Computed values

Q: What does PET-OMat-S (machine-learned potential) give for V$_{6}$O$_{7}$F$_{5}$ in Amm2, orthorhombic (ordering with Amm2 symmetry, 43% of pairs unlike)?
A: The volume per atom is 11.4 Å^3/atom.

Q: What does PBE+D4 give for BiSbTe$_{3}$ in R3m, rhombohedral?
A: The volume per atom is 33.0 Å^3/atom.

Task: estimate the rigid-ion Morse (force field) result for ScAlO3 in C2/m.
Answer: volume per atom 10.4 Å^3/atom
In experiments on ScAlO3 (Pnma), the volume is 9.30 Å³/atom (283 K, diffraction).

Q: What does PBE give for diamond cubic silicon?
A: The volume per atom is 20.4 Å^3/atom.
When Si (Fd-3m) is measured, the volume is 20.02 Å³/atom (diffraction).

Q: What does PET-OMat-S (machine-learned potential) give for Mn3InN in Pm-3m?
A: The volume per atom is 12.3 Å^3/atom.

Task: estimate the Stillinger-Weber (force field) result for hawleyite (cadmium sulfide) (under biaxial strain of -0.5% in the (001) plane).
Answer: volume per atom 24.7 Å^3/atom
Measurements on unstrained CdS (F-43m) find a volume of 24.81 Å³/atom (diffraction).

Task: estimate the LDA result for rock-salt GaN in Fm-3m.
Answer: volume per atom 9.2 Å^3/atom
As measured, GaN (P63mc) has a volume of 11.52 Å³/atom (diffraction).

Task: estimate the PBE+D3(BJ) result for Ga$_{2}$In$_{2}$Se$_{3}$Te in P3m1, trigonal.
Answer: volume per atom 28.1 Å^3/atom

Q: What does CHGNet 0.3.0 (machine-learned potential) give for cadmium metastannate in R32, rhombohedral (under biaxial strain of -1.6% in the (11-20) plane)?
A: The volume per atom is 13.3 Å^3/atom.

Q: What does PET-MAD-S 1.6 (machine-learned potential) give for LuRuB in P-62m?
A: The volume per atom is 14.0 Å^3/atom.

Q: What does PBE give for TaAl12 in Im-3?
A: The volume per atom is 17.3 Å^3/atom.

Q: What does r2SCAN+rVV10 give for CdCl2-type cadmium bromide in R-3m, rhombohedral?
A: The volume per atom is 28.8 Å^3/atom.

Task: estimate the LDA result for TaTi$_{3}$Si$_{4}$ (tantalum titanium silicide) in Pmmm, orthorhombic.
Answer: volume per atom 14.2 Å^3/atom

Q: What does PBEsol give for AlCd$_{2}$InO$_{5}$ (aluminum cadmium indium oxide) in P6$_{3}$/mmc, hexagonal?
A: The volume per atom is 13.6 Å^3/atom.

Task: estimate the PBEsol result for Sc$_{2}$InGaO$_{6}$ (scandium indium gallium oxide) in P-6m2, hexagonal.
Answer: volume per atom 12.0 Å^3/atom

Task: estimate the PBE result for CoFe in P-6m2.
Answer: volume per atom 11.4 Å^3/atom
In the lab, CoFe (Pm-3m) shows a volume of 11.66 Å³/atom (diffraction).

Q: What does PET-OMAD-S+D3(BJ) (machine-learned potential) give for AlB7N8 in Fmm2 (at 2 GPa)?
A: The volume per atom is 8.7 Å^3/atom.

Q: What does SevenNet-l3i5+D3(BJ) (machine-learned potential) give for K2MnF4 in I4/mmm (-1% biaxial strain in the (001) plane)?
A: The volume per atom is 16.6 Å^3/atom.

Q: What does PBE give for Sr$_{6}$CN$_{2}$Se in P4/mmm, tetragonal?
A: The volume per atom is 25.8 Å^3/atom.

Q: What does optB88-vdW give for molybdenum trioxide in Ama2, orthorhombic?
A: The volume per atom is 15.4 Å^3/atom.
When MoO3 (Pnma) is measured, the volume is 12.68 Å³/atom (293 K, diffraction).

Q: What does PBEsol give for Sc$_{3}$AlN$_{4}$ (scandium aluminum nitride) in Pmmm, orthorhombic (under biaxial strain of +0.75% in the (100) plane)?
A: The volume per atom is 10.6 Å^3/atom.

Q: What does r2SCAN give for thorium ditelluride in Pnma, orthorhombic?
A: The volume per atom is 32.0 Å^3/atom.

Q: What does PET-OMat-S (machine-learned potential) give for HfVTiN$_{3}$ (hafnium vanadium titanium nitride) in P3m1, trigonal?
A: The volume per atom is 10.1 Å^3/atom.

Task: estimate the AM05 result for Cd$_{5}$S$_{2}$SeTe$_{2}$ in I-4m2, tetragonal (+1.2% strain applied along the [001] axis).
Answer: volume per atom 29.6 Å^3/atom

Q: What does rigid-ion Morse (force field) give for Mg5Zn2O7 in R-3m (+4.5% uniaxial strain along [11-20])?
A: The volume per atom is 9.6 Å^3/atom.

Task: estimate the MACE-MPA-0 (machine-learned potential) result for W$_{3}$MoC$_{4}$ (tungsten molybdenum carbide) in Amm2, orthorhombic (+2.25% strain applied along the [100] axis).
Answer: volume per atom 10.4 Å^3/atom

Task: estimate the PET-OMAD-S+D3(BJ) (machine-learned potential) result for AgCaP (silver calcium phosphide) in P-62m, hexagonal.
Answer: volume per atom 18.2 Å^3/atom
Experimentally, AgCaP (P-62m) has a volume of 19.93 Å³/atom (diffraction).

Q: What does SevenNet-0 (machine-learned potential) give for NiCu5 in C2/m?
A: The volume per atom is 11.5 Å^3/atom.

Q: What does r2SCAN give for MgSiP2 in P3m1?
A: The volume per atom is 21.3 Å^3/atom.
Measurements on MgSiP2 (I-42d) find a volume of 20.65 Å³/atom (diffraction).

Q: What does PET-OMat-S (machine-learned potential) give for PbAs$_{2}$O$_{6}$ in P-31m, trigonal (pressure: 2.5 GPa)?
A: The volume per atom is 13.0 Å^3/atom.

Task: estimate the PBEsol result for GaAlP$_{2}$ (gallium aluminum phosphide) in R3m, rhombohedral (pressure: 3 GPa).
Answer: volume per atom 19.6 Å^3/atom

Q: What does GFN1-xTB (tight binding) give for WNbS$_{3}$Se in P3m1, trigonal?
A: The volume per atom is 17.1 Å^3/atom.